DFT results

DFT (r2SCAN) gives the ordered Zr0.5Ti0.5N(11-20) surface (space group P-6m2, #187) (slab thickness = 9.1 Å) a theoretical band gap of 0.00 eV.
PBEsol0 gives ScInN2 (space group P3m1) a theoretical band gap of 2.38 eV.
DFT-PBEsol predicts that a (001) film of CoO (about 12 Å thick) (remark: not the ground state) has a theoretical band gap of 0.00 eV.
PBE0 gives the SnSi5(11-20) surface (space group P3m1, #156) (H-passivated thin film, t = 8.0 Å) a theoretical band gap of 2.48 eV.
GW (G0W0@PBE) gives zinc-blende tin monocarbide a theoretical band gap of 1.19 eV.
HSE06@PBE predicts that a 2D sheet of Si2Ge2H (chlorine replacing the outermost hydrogen) has a theoretical band gap of 1.12 eV.
optB88-vdW predicts that the (11-20) surface of Sc3AlN4 (space group R-3m) (7.7 Å film) has a theoretical band gap of 0.30 eV.
DFT-PBEsol gives tin(IV) oxide (SnO2) (space group P6222, #180) a theoretical band gap of 1.94 eV. Measurements on SnO2 (rutile, P42/mnm) find a band gap of 3.8 eV (powder, UV-vis-NIR diffuse reflectance).
DFT (LDA) predicts that the (001) surface of Ti4VN5 (space group Immm) (7.4 Å film) has a theoretical band gap of 0.00 eV.
DFT-PBEsol predicts that CdHgZn2Se2S2 (space group Pm, #6) has a theoretical band gap of 0.36 eV.
HSE06@PBE predicts that the Y2HfO5(001) surface (space group Cmcm, #63) (slab thickness = 16.3 Å) has a theoretical band gap of 4.54 eV.
DFT-PBE gives the ordered Ba0.5Ca0.5F2(11-20) surface (space group R-3m, #166) (slab thickness = 6.3 Å) a theoretical band gap of 5.24 eV.
HSE06@PBE predicts that the (010) surface of AlTaO4 (space group Pbcn) (11.3 Å film) has a theoretical band gap of 5.34 eV.
rVV10 predicts that a 2D sheet of 1T-hafnium(IV) selenide (space group P-3m1, #164) (thickness of 2 layers) has a theoretical band gap of 0.59 eV. When bulk HfSe2 (P-3m1) is measured, the band gap is 1.1 eV.
DFT-PBEsol gives a (110)-oriented film of tantalum(IV) carbide (TaC) (around 8 angstroms thick, outermost tantalum swapped out for tungsten) a theoretical band gap of 0.00 eV.
DFT-PBEsol predicts that a (110)-oriented film of indium monoarsenide (InAs) (film thickness ~11 Å) has a theoretical band gap of 0.63 eV.